RbIn3O5 in Pnma, no. 62 / r²SCAN / donor level depth EC − ED (hydrogenic model) 32.9 meV / effective donor Bohr radius aD 17.3 Å / static relative permittivity εr screening a point charge 12.7
Fe7Al12 in P-1, (10-1) surface / r²SCAN / WF 4.10 eV
TlGeS2 in Pnma, no. 62 / HSE / calculated Eg^dir 2.35 eV / calculated Eg^SOC 2.18 eV
Ti3Se2S4 in P3m1, no. 156 / r2SCAN+D4 / calculated band gap Eg 0.00 eV
zinc-blende scandium phosphide / r²SCAN / V/N 26.0 Å³ per atom; vs lab value: ScP (Fm-3m): volume 18.74 Å³/atom (diffraction)
Mn3O2F4 in P4_2/mnm, no. 136 / r2SCAN+U / site magnetic moment (max.) 4.25 μB / saturation magnetization 0.00 T / ferromagnetic stabilization energy relative to the lowest competing magnetic order -16 meV per magnetic atom
YFeGe2O7 in C2/m / r2SCAN+U / V/N 12.4 Å³ per atom; vs lab value: YFeGe2O7 (P21/m): volume 12.26 Å³/atom (diffraction)
Mn2TaSe6 in P-31m / r²SCAN / site magnetic moment (max.) 3.61 μB / saturation magnetization 0.39 T / absolute DOS spin polarization at EF 100 % / ferromagnetic stabilization energy relative to the lowest competing magnetic order 17 meV per magnetic atom